Calculated properties

GGA-PBEsol run on BeZnSn2As4 in No. 82, (1 0 0)-oriented surface, film thickness 14.3 Å finished: calculated band-gap energy = 0.93 eV
GGA-PBEsol run on BaTiNiAs2 in No. 119, (1 0 0)-oriented surface, film thickness 6.0 Å finished: calculated band-gap energy = 0.00 eV
DFT-LDA run on HfGeO4 in No. 113, (1 0 0)-oriented surface, film thickness 4.6 Å finished: calculated band-gap energy = 2.75 eV
HISS run on Ba2PtGa in No. 160 finished: calculated band-gap energy = 0.00 eV
r²SCAN run on Ta4W2Mo3 in No. 164, (10-10)-oriented surface, film thickness 7.8 Å finished: calculated band-gap energy = 0.00 eV
HSE run on Ca4SnP in No. 123, (1 0 1)-oriented surface, film thickness 4.1 Å finished: calculated band-gap energy = 0.00 eV
HSE03 run on Mg3La3AuIn2 in P-62m, (10-10) surface, 19.9 Å film finished: calculated band-gap energy = 0.00 eV
mBJ run on BaZnO2 in P3121 finished: calculated band-gap energy = 4.17 eV
r²SCAN run on TiZn3 in No. 194 finished: calculated band-gap energy = 0.00 eV
PBEsol+SOC run on MoCo3Al2 in No. 123 finished: calculated band-gap energy = 0.00 eV
HSE run on LaRuSbO6 in No. 149, (11-20)-oriented surface, film thickness 10.5 Å (remark: doubtful: the cells may be in different spin or electronic states, so their differences needn't come from the stated change) finished: calculated band-gap energy = 1.58 eV
v2-sregTM run on BaPd2Au in No. 166 finished: calculated band-gap energy = 0.00 eV
MS-B86bl run on NbB2 in No. 194 finished: calculated band-gap energy = 0.00 eV [expt.: NbB2 (P6/mmm): band gap = 0 eV (a metal, no gap)]
HSE run on Ba2N2At in No. 15 finished: calculated band-gap energy = 0.00 eV
HSE run on ZnAlSbTe in No. 160, (11-20)-oriented surface, film thickness 6.5 Å finished: calculated band-gap energy = 1.21 eV
HSE run on W5Ag, (010) thin film, ≈14-Å-thick layer, film plane {100} in the underlying cubic frame, outermost W exchanged for Ta finished: calculated band-gap energy = 0.00 eV
TASK run on YB2C2 in No. 140, (1 0 1)-oriented surface, film thickness 12.7 Å finished: calculated band-gap energy = 0.00 eV [expt.: bulk YB2C2 (P4/mbm): band gap = 0 eV (a metal, no gap)]
GGA-PBEsol run on orthorhombic KCNS finished: calculated band-gap energy = 3.90 eV
HSE run on Ba5SnS6 in No. 12 finished: calculated band-gap energy = 2.61 eV
HSE run on HfCrAl4 in No. 51, (0 0 1)-oriented surface, film thickness 13.1 Å finished: calculated band-gap energy = 0.00 eV
PBEsol+DMFT run on CaNi3 in No. 166 finished: calculated band-gap energy = 0.00 eV [expt.: band gap = 0 eV (a metal, no gap)]
HSE run on TaNiAl2, (110) thin film, roughly 8 angstroms thick, using the ordered phase's crystallographic axes, outermost aluminum atoms replaced by titanium finished: calculated band-gap energy = 0.00 eV
r²SCAN run on Hf2Zr2Pt3Au in I4mm finished: calculated band-gap energy = 0.00 eV
DFT-LDA run on Mg6SeSTe4 in No. 8 finished: calculated band-gap energy = 1.86 eV
HSE run on CaMn4Ge6 in No. 121, (0 0 1)-oriented surface, film thickness 8.7 Å finished: calculated band-gap energy = 0.00 eV
HSE run on MoGeSi in No. 123, (1 1 0)-oriented surface, film thickness 6.9 Å finished: calculated band-gap energy = 0.00 eV
HSE run on Zr2NbCN2 in No. 139, (0 0 1)-oriented surface, film thickness 13.7 Å finished: calculated band-gap energy = 0.00 eV
optB88-vdW run on Au3Ag2Zn2 in No. 12, (0 0 1)-oriented surface, film thickness 12.6 Å finished: calculated band-gap energy = 0.00 eV
OFR2 run on open-framework Si (Si24) in No. 63 finished: calculated band-gap energy = 0.60 eV [expt.: band gap = 1.29 eV (powder, optical absorption edge)]
HSE run on ordered Zn2.5Cd0.5BeS2Te2 in No. 8 finished: calculated band-gap energy = 1.62 eV
r²SCAN run on Co3Si in No. 139, (1 0 0)-oriented surface, film thickness 7.1 Å finished: calculated band-gap energy = 0.00 eV [expt.: bulk Co3Si (phase not stated): band gap = 0 eV (metallic, no gap)]
HSE run on LaCu2P2 in No. 139, (1 0 1)-oriented surface, film thickness 11.0 Å finished: calculated band-gap energy = 0.00 eV